First-principles data

crystal; symmetry; measured; theory; volume per atom [Å³/atom]
orthorhombic Ga2MnSc; Cmcm, No. 63; -; r²SCAN; 16.9
MgPd7Pt4; P-1; -; r²SCAN; 15.0
monoclinic Cs2O6PuSr2; C2/m, No. 12; -; r²SCAN; 21.3
trigonal Cl6InLiU; P-31c, No. 163; -; r²SCAN+U; 30.6
orthorhombic Cu2Ge2La3Rh2Si2; Immm, No. 71; -; r²SCAN; 19.8
rhombohedral NpRb3S8Tb3; R-3m, No. 166; -; r²SCAN+rVV10; 28.9
tetragonal tin(II) oxysulfate (Sn2O(SO4)); P-42_1c, No. 114; -; r²SCAN; 16.9
C2H9GeNO; Pnma; volume = 9.96 Å³/atom (153 K, diffraction); r²SCAN+rVV10; 9.3
tetragonal AlMg2Rh2; P4/mbm, No. 127; -; r²SCAN; 16.4
orthorhombic FeIrNiTi; Pmmm, No. 47; -; r²SCAN; 12.9
Mo9Ni7P6; P-1; -; r²SCAN; 12.6
orthorhombic Ca3LaMg2; Pmc2_1, No. 26; -; r²SCAN; 34.9